Formula	Space group	Case	Theory	Remark	Result	experiment
NaLaRuH6 (sodium lanthanum ruthenium hydride)	F-43m	-	GGA-PBEsol	-	volume 10.4 A^3/atom	-
cubic F6SiTl2	Fm-3m	-	B3PW91	-	calculated band-gap energy 6.60 eV	-
orthorhombic LaInO3	Pnma	-1.5% uniaxial strain along [100]	HSE	-	volume 13.9 A^3/atom	unstrained LaInO3 (Pnma): volume 13.97 Å³/atom (295 K, diffraction)
AuIrO2 (gold iridium oxide)	P63/mmc	-	LDA+U	doubtful	static dielectric constant ε0 14.1	-
PbSnTe2	R3m	+2.4% uniaxial strain along [1-100]	r²SCAN	without LO-TO splitting	highest-frequency Γ mode without LO–TO splitting 137 cm^-1	unstrained Pb0.5Sn0.5Te (alloy, cubic rocksalt, Fm-3m): highest zone-centre phonon 41.13 cm⁻¹ (300 K, inelastic neutron scattering)
Gd2ScInO	P4/mmm	-	PBEsol+SOC	not the ground state	net magnetization 2.82 Bohr magnetons per atom	-
MgO6SeSn	P312	-	SevenNet-0+D3(BJ) (machine-learned potential)	-	Hill shear modulus 62.76 GPa; Hill Young's modulus EH 161.7 GPa; c11 273.4 GPa; c12 130.3 GPa; c13 63.24 GPa; c33 156.1 GPa	-
K2SnMg2Te4	C2/m	-	GGA-PBEsol	-	volume 33.7 A^3/atom	-
Li3Sb (lithium antimonide)	Pm-3n	-	MACE-MPA-0 (machine-learned potential)	-	volume 17.9 A^3/atom	Li3Sb (Fm-3m): volume 17.75 Å³/atom (diffraction)
intermetallic Cu5Pd	R32	-	r²SCAN	without LO-TO splitting	highest-frequency Γ mode without LO–TO splitting 250 cm^-1	-
Mg2Se4TeZn3	R3m	uniaxial [1-100] strain of -3.6%	HSE	-	lowest Γ-point phonon frequency excluding acoustic modes (imaginary reported as negative) 26.69 cm^-1	-
ordered Mg0.75Zn0.25O	P3m1	-	vdW-DF3-opt1	-	volume 11.9 A^3/atom	-
intermetallic LaPtSn	P-6m2	-3.6% biaxial strain parallel to (11-20)	HSE	-	electronic density of states near the Fermi level (within about 0.2 eV) 0.283 states/eV per atom; ⟨vF⟩ 6.612 10⁵ m/s; direction-averaged in-plane stress σip (positive for tension) -4.702 GPa	-
CsRbHOI	Cm	-	LDA	-	ε∞ (isotropic average) 2.862; directionally averaged long-wavelength refractive index 1.692	-
SnWS4	P-6m2	-	rVV10	-	E_f -0.45 eV atom⁻¹	-
At2Zn	P42/nmc	-	PET-MAD-S 1.6+D3(BJ) (machine-learned potential)	-	lowest Γ-point phonon frequency excluding acoustic modes (imaginary reported as negative) 23.97 cm^-1	-
intermetallic Pt3Rh	Pm-3m	at 6 GPa	LDA	without LO-TO splitting	highest-frequency Γ mode without LO–TO splitting 229 cm^-1	-
ordered Ga0.5Al0.5P	C2/m	-	PET-OMat-S+D3(BJ) (machine-learned potential)	-	volume 20.5 A^3/atom	-
K2LiNaSSe	Pmm2	(100)-plane biaxial strain: +1%, cell clamped out of plane	r²SCAN	without LO-TO splitting	highest-frequency Γ mode without LO–TO splitting 297 cm^-1	-
intermetallic CaMgPd2Ga2	P-3m1	-	GAM	doubtful: it relaxed to a cell whose proportions differ from the given one's by over 8%	lowest Γ-point phonon frequency excluding acoustic modes (imaginary reported as negative) 54.13 cm^-1	-
As3BN4	P-43m	same cell size and shape as In3BN4	GGA-PBEsol	without LO-TO splitting	highest-frequency Γ mode without LO–TO splitting 700 cm^-1	-
Ti2Ga	P-62m	-	GGA-PBEsol	-	E_f -0.32 eV atom⁻¹	Ti2Ga (P63/mmc): formation enthalpy -117 kJ/mol, or -0.404 eV per atom (give or take 0.015, by high-temperature direct synthesis calorimetry)
FrRb3TeSe	I212121	-	PET-MAD-S 1.6 (machine-learned potential)	-	volume 49.5 A^3/atom	-
CuF2O2Pb2	I4/mmm	-	optB86b-vdW+U	-	electronic density of states near the Fermi level (within about 0.2 eV) 0.119 states/eV per atom	-
RbZnAs (rubidium zinc arsenide)	P-6m2	-	LDA	-	E_f -0.45 eV atom⁻¹	-
NaAlAsH	P63mc	+1% uniaxial strain along [11-20]	G0W0+BSE	-	real part of the complex refractive index at 589 nm with excitonic effects 2.811	-
Cd2N4SiSn	I-4	-	PET-OMAD-S (machine-learned potential)	-	c44 85.27 GPa; ν_VRH 0.320; longitudinal sound speed in the polycrystalline material 5.902 km s⁻¹; polycrystalline transverse sound velocity 3.038 km s⁻¹; ΘD (elastic) 425.1 K	-
CaO4Se	I-4	-	GGA-PBEsol	-	E_f -1.62 eV atom⁻¹	CaO4Se (phase not stated): formation enthalpy -1112.1 kJ/mol, or -1.9211 eV/atom (powder, 298 K, solution calorimetry)
CuO	R3m	-	r²SCAN	-	volume 11.1 A^3/atom	CuO (C2/c): volume 10.13 Å³/atom (diffraction)
Sr2SiO4	P21/m	-	r²SCAN	-	calculated band-gap energy 5.26 eV	-
NiNb2O6 (nickel niobium oxide)	C2/m	-	HSE	-	volume 12.1 A^3/atom	NiNb2O6 (Pbcn): volume 11.16 Å³/atom (diffraction)
PtS3Se3Sn2	P3m1	-	HISS	-	calculated minimum direct energy gap 2.123 eV	-